Computed values

crystal & symmetry & system & theory & remark & average volume per atom [Å³/atom] & observed \\
\hline
rhombohedral ordered In$_{0.5}$Al$_{0.5}$Sb & No. 160 & -2% biaxial strain in the (0001) plane & DFT (PBEsol) & - & 31.0 & - \\
hexagonal InNi$_5$ & No. 189 & - & DFT (PBEsol) & - & 11.8 & - \\
Ge6S3Se2Te & Cm & +1.2% biaxial strain in the (001) plane & PET-OMAD-S (machine-learned potential) & - & 22.0 & - \\
rock-salt AlP & No. 225 & - & hybrid DFT (HSE06) & - & 15.9 & - \\
monoclinic C$_{16}$H$_6$N$_4$O$_4$ & No. 4 & - & HSE06+D3(BJ) & - & 10.9 & volume 10.83 Å³/atom (100 K, diffraction) \\
Ca6HfS8 & Fm-3m & +1.5% uniaxial strain along [111] & hybrid DFT (HSE06) & - & 24.3 & - \\
Nb2Ru5Al & Pmmm & - & DFT (r2SCAN) & - & 14.7 & - \\
cubic Ca$_2$MgSO$_6$ & No. 225 & - & DFT-LDA & - & 9.4 & - \\
orthorhombic Cd$_2$MgSe$_3$ & No. 71 & - & SCAN+rVV10 & - & 22.0 & - \\
monoclinic ordered Zr$_{0.5}$Ti$_{0.5}$Se$_2$ & No. 10 & -2% uniaxial strain along [010] & r²SCAN+D3(BJ) & - & 23.4 & unstrained Zr0.5Ti0.5Se2 (P2/m): volume 23.13 Å³/atom (diffraction) \\
Ti4GaSn & P-6m2 & - & DFT (r2SCAN) & - & 17.2 & - \\
hexagonal Hf$_3$Co$_2$Li$_3$ & No. 189 & - & SevenNet-0 (machine-learned potential) & doubtful: it relaxed to a cell whose proportions differ from the given one's by over 8% & 16.9 & - \\
orthorhombic KCaNb$_2$O$_6$ & No. 65 & - & SevenNet-0 (machine-learned potential) & - & 13.2 & - \\
rhombohedral Al$_4$B$_3$P$_3$As$_4$ & No. 160 & -0.75% uniaxial strain along [0001] & MACE-MPA-0 (machine-learned potential) & - & 18.4 & - \\
cubic RuNiPtAl & No. 216 & - & DFT (PBEsol) & - & 13.3 & - \\
rhombohedral Pb$_4$GeS$_2$Se$_3$ & No. 166 & -1% biaxial strain in the (11-20) plane & SevenNet-l3i5 (machine-learned potential) & - & 27.1 & - \\
monoclinic TiPtCo$_2$Si$_4$ & No. 6 & - & DFT (PBEsol) & - & 13.2 & - \\
tetragonal Sr$_4$WSnO$_8$ & No. 123 & - & DFT (r2SCAN) & - & 14.5 & - \\
CsCl-type CsBr & Pm-3m & -0.8% biaxial strain in the (110) plane & hybrid DFT (HSE06) & - & 41.0 & - \\
monoclinic ordered InTe$_{0.25}$S$_{0.75}$ & No. 6 & - & PET-MAD-S 1.6 (machine-learned potential) & - & 26.9 & - \\
Ta6PdPt & Pm-3 & - & EAM (force field) & - & 18.2 & - \\
trigonal Ru$_3$PtNi$_2$ & No. 156 & - & DFT (r2SCAN) & - & 13.1 & - \\
hexagonal EuCu$_2$Al$_3$ & No. 191 & - & DFT (PBEsol) & - & 16.9 & - \\
orthorhombic ScHfAu$_4$Si$_2$ & No. 38 & - & DFT (PBEsol) & - & 17.1 & - \\
monoclinic Cd$_4$Hg$_2$SeTe$_5$ & No. 8 & - & Stillinger-Weber (force field) & - & 32.8 & - \\
tetragonal Ti$_4$Mn$_3$Fe & No. 123 & - & MACE-MPA-0 (machine-learned potential) & - & 13.1 & - \\
Zr2Ta2C3 & C2/m & - & DFT (r2SCAN) & - & 13.7 & - \\
tetragonal Ni$_5$GaAs & No. 123 & - & DFT (r2SCAN) & - & 11.9 & - \\
cubic VPd$_3$ & No. 221 & +3% uniaxial strain along [001] & DFT (r2SCAN) & - & 14.8 & unstrained VPd3 (I4/mmm): volume 14.34 Å³/atom (diffraction) \\
tetragonal Sr$_2$Au$_2$Bi & No. 127 & - & DFT (r2SCAN) & - & 28.7 & - \\
TiNb2Ge & Cmcm & - & DFT (PBEsol) & - & 16.3 & - \\
orthorhombic Rb$_2$CuBrCl$_2$I & No. 38 & - & DFT (PBEsol) & not the ground state & 34.8 & - \\